DFT results

MACE-MPA-0+D3(BJ) (machine-learned potential) predicts that TiSi3O8 (P-3m1) (P3m1-ordered, unlike-pair fraction 20%) has a formation energy of -2.9 eV per atom.
GGA-PBE gives hexagonal BaVSe3 (+1% isotropic strain within the (0001) plane) (remark: doubtful: the k-mesh, or the interpolation on it, may be too coarse) a magnetic moment of 0.2 μB per atom.
PBE0 predicts that Ge5Si3 (P3m1) (at 1 GPa) has a calculated band gap of 1.6 eV.
HSE06@PBE gives Al3NO3 (R-3m) (+1% uniaxial strain parallel to [0001]) a calculated smallest direct gap of 5.741 eV.
rigid-ion Morse (force field) predicts that alpha-quartz GeO2 (P3221) has an energy relative to the Pbcn structure of -10.08 meV/atom.
PET-MAD-S 1.6 (machine-learned potential) gives AlWN2 (R-3m) (remark: without LO-TO splitting) a highest zone-center phonon of 797 cm⁻¹.
GGA-PBE predicts that TiNbCAl (R3m) has a volume of 14 Å³ per atom.
rev-vdW-DF2 gives Re2N3F3 (C2) (+1.5% uniaxial strain along [001]) (remark: doubtful) a density of states within about 0.2 eV of the Fermi level of 0.126 states/eV per atom.
GGA-PBEsol gives In (P63/mmc) a volume of 25 Å³ per atom. As measured, In (I4/mmm) has a volume of 25.49 Å³/atom (diffraction).
r²SCAN predicts that In4NP2Sb (P-4m2) (+6.75% [001]/[100] shear strain) has a mean distance to the nearest neighbour of 2.468 Å, a shortest distance from In to its first shell of neighbours of 2.291 Å and a longest distance from In to its first shell of neighbours of 2.801 Å.
revPBE gives beta-Sn3N4 (P63/m) (remark: doubtful: it includes the strain energy of another functional's geometry) a formation energy of 0.5 eV per atom.
revPBE predicts that Sr3NbRu2O9 (Cmmm) has a magnetic moment of 0.2 μB per atom.
GGA-PBE gives CaVO3 (Pm-3m) (using the CaSnO3 cell parameters) a density of states within about 0.2 eV of the Fermi level of 0.406 states/eV per atom, a spin polarisation near the Fermi level of 83.77 % and a largest spin moment on one atom of 1.006 μB.
GGA-PBEsol predicts that β-Li2SO4 (-1.5% uniaxial strain parallel to [010]) has an electron effective mass of 0.64 electron masses.
GGA-PBE predicts that GaAl2NAs2 (P3m1) has an elastic constant C44 of 35.56 GPa, a Poisson's ratio (Hill average) of 0.327, a Vickers hardness (empirical estimate) of 4.764 GPa, a longitudinal speed of sound in a polycrystal of 5.414 km/s, a transverse speed of sound in a polycrystal of 2.745 km/s and an elastic Debye temperature of 343.3 K.
PET-MAD-S 1.6 (machine-learned potential) gives Ru3AgS3 (P63/m) a volume of 17 Å³ per atom.
GGA-PBE predicts that SnGe3Si2N8 (Pm) (-0.75% uniaxial strain parallel to [100]) has a calculated band gap of 2.0 eV.
HSE06@PBE gives Cs2LiBiBr6 (P4/mmm) a calculated band gap of 1.7 eV.
GGA-PBEsol gives Fe3Co2 (Fmmm) (+1% isotropic strain within the (100) plane) a lattice constant a of 2.750 Å, a lattice constant b of 3.987 Å, a lattice constant c of 19.97 Å, a density of 8.658 g/cm³, a mean distance to the nearest neighbour of 2.414 Å and a shortest distance from Fe to its first shell of neighbours of 2.412 Å.
GGA-PBE predicts that PdCo3 (R-3m) (-2.25% isotropic strain within the (0001) plane) has a lattice constant a of 2.537 Å, a lattice constant c of 25.41 Å, a density of 9.962 g/cm³, a mean distance to the nearest neighbour of 2.485 Å, a shortest distance from Pd to its first shell of neighbours of 2.537 Å and a longest distance from Pd to its first shell of neighbours of 2.684 Å.
GW (G₀W₀@PBE) predicts that MgO (Fm-3m) (+3% isotropic strain within the (001) plane) has a calculated smallest direct gap of 6.650 eV. Measurements on unstrained MgO (Fm-3m) find a band gap of 7.8 eV.
GGA-PBE gives half-Heusler MgNiBi (F-43m) a volume of 21 Å³ per atom.
r²SCAN gives Nb2C (P-3m1) (+1% biaxial strain in (0001), no Poisson relaxation) a lowest optical phonon at the zone centre (negative if imaginary) of 150.1 cm⁻¹.
PET-OMat-S (machine-learned potential) predicts that Mg2PdZn (P4/mmm) has a bulk modulus of 65 GPa.
mBJ gives ordered Ge0.5Si0.5S2 (I-4) (+3% uniaxial strain parallel to [001]) a calculated smallest direct gap of 3.298 eV.
GGA-PBEsol predicts that MgZn6O7 (R3m) has a volume of 12 Å³ per atom.
LDA gives L12 LaPb3 (Pm-3m) (+1% biaxial strain in the (001) plane) a volume of 28 Å³ per atom. When unstrained LaPb3 (Pm-3m) is measured, the volume is 29.52 Å³/atom (diffraction).
GGA-PBE predicts that Cd3Se2Te (Immm) has a calculated band gap of 0.0 eV.
rigid-ion Morse (force field) predicts that ordered Mg0.5Zn0.5O (P3m1) (+0.5% isotropic strain within the (0001) plane) has an energy relative to the unstrained cell of 0.269 meV/atom and a mean in-plane stress, positive in tension of 0.712 GPa.
GGA-PBEsol predicts that Hg2PbSe2Te (Immm) has a formation energy of -0.2 eV per atom.
HSE06@PBE gives Sb2WO6 (Aea2) a calculated smallest direct gap of 2.450 eV. In the lab, Sb2WO6 (P-1) shows a band gap of 2.38 eV (nanostructure, UV-vis absorption edge of a suspension).
GGA-PBEsol gives K2AuF4 (C2/m) (initial symmetry P2/c) a volume of 17 Å³ per atom.